## ordered Ta₀.₅Nb₀.₅N (space group Pmm2), 2 + 2 superlattice
DFT-HSE06 results
calculated bandgap: 0.00 eV

## ZrVCN (space group Pmma)
DFT-HSE06 results
calculated bandgap: 0.00 eV

## Li₂Se₂AsPS₂ (space group Pm), 3 + 3 superlattice
DFT-HSE06 results
calculated bandgap: 0.00 eV

## ordered TiTa₀.₅Nb₀.₅Bi (space group P4mm), 1 + 1 superlattice
rev-vdW-DF2 results
calculated bandgap: 0.00 eV

## bismuth oxide (space group P3̄m1)
DFT-HSE06 results
calculated bandgap: 2.02 eV
lab value: Bi2O3 (α, monoclinic, P21/c): band gap 2.85 eV

## ordered Hf₀.₅Ti₀.₅CoB₃ (space group C2/m), 2 + 2 superlattice
DFT-HSE06 results
calculated bandgap: 0.00 eV

## MoPt (space group Pmma)
DFT (LDA) results
calculated bandgap: 0.00 eV

## ordered AgAl₀.₅Ga₀.₅S₂ (space group P222₁), 2 + 2 superlattice
DFT-HSE06 results
calculated bandgap: 2.69 eV

## ordered Cs₀.₅Rb₀.₅Mg₀.₅Cd₀.₅Sb (space group Pm), 2 + 2 superlattice
DFT-HSE06 results
calculated bandgap: 0.77 eV

## bct tin (space group I4/mmm)
DFT-PBEsol results
calculated bandgap: 0.00 eV
lab value: Sn (α): band gap 0.0 eV (300 K, direct)

## Fe-Mo-Co-Pt compound FeMoCoPt (space group P4/mmm), 2 + 2 superlattice
WC results
calculated bandgap: 0.00 eV

## Ir2Sn2SeS (space group Pc), 2 + 2 superlattice
DFT-HSE06 results
calculated bandgap: 1.07 eV

## BaSrAu₃Al₄As (space group Pmm2), 1 + 1 superlattice
optB88-vdW results
calculated bandgap: 0.00 eV

## MoRh (space group P4/mmm)
DFT-PBEsol results
calculated bandgap: 0.00 eV
lab value: MoRh (phase not stated): band gap 0 eV (a metal, no gap)

## delafossite CuGaO2 (space group R-3m)
DFT-HSE06 results
calculated bandgap: 2.42 eV
lab value: band gap 2.55 eV (powder, optical absorption)

## Ca₆SeTeS₄ (space group C2)
DFT-PBEsol results
calculated bandgap: 1.79 eV

## MoPtSi (molybdenum platinum silicide) (space group Pnma)
HISS results
calculated bandgap: 0.00 eV

## ordered Hf₀.₅Zr₀.₅C (space group P6₃/mmc)
LAK results
calculated bandgap: 0.00 eV

## Ru-Ni-Au compound RuNiAu₂ (space group P4mm)
DFT-r2SCAN results
calculated bandgap: 0.00 eV

## V-Pt compound VPt₄ (space group I4/m)
MS2 results
calculated bandgap: 0.00 eV

## BaAgSb (barium silver antimonide) (space group P6₃/mmc)
revPBE0 results
calculated bandgap: 1.22 eV

## Co2PdNi3 (space group P3m1)
PBEsol+DMFT results
calculated bandgap: 0.00 eV

## La-Pt-Cu-Zn compound LaPtCuZn₂ (space group P4/nmm)
mBEEF results
calculated bandgap: 0.00 eV

## ordered Na₀.₅Li₀.₅ScS₂ (space group P3m1), 2 + 2 superlattice
DFT-HSE06 results
calculated bandgap: 2.51 eV

## Mn₂FeIr₂CoAlGa (space group Pmm2), 1 + 1 superlattice
HISS results
calculated bandgap: 0.00 eV

## ordered Ba₀.₅Sr₀.₅NiS₃ (space group P3̄m1), 2 + 2 superlattice
OFR2 results
calculated bandgap: 0.00 eV

## BeHgSi2As4 (space group I-4)
M08-SO results
calculated bandgap: 3.54 eV

## AgAuO₂ (silver gold oxide) (space group P2₁/m), 2 + 2 superlattice
sX-LDA results
calculated bandgap: 0.55 eV

## ordered Cs₀.₅Rb₀.₅ZnSb₀.₅P₀.₅ (space group P3m1), 1 + 1 superlattice
CAM-B3LYP results
remark: doubtful: differences from other cells or methods may come from unequal k-meshes, smearings or other settings
calculated bandgap: 2.77 eV

## Ta-Ru compound Ta₅Ru (space group Cmmm)
DFT-HSE06 results
calculated bandgap: 0.00 eV

## CVMo (space group P3m1), 3 + 3 superlattice
DFT-r2SCAN results
calculated bandgap: 0.00 eV
lab value: CVMo (hexagonal): band gap 0 eV (a metal, no gap)

## CrB4 (space group Pnnm)
DFT-PBEsol results
calculated bandgap: 0.00 eV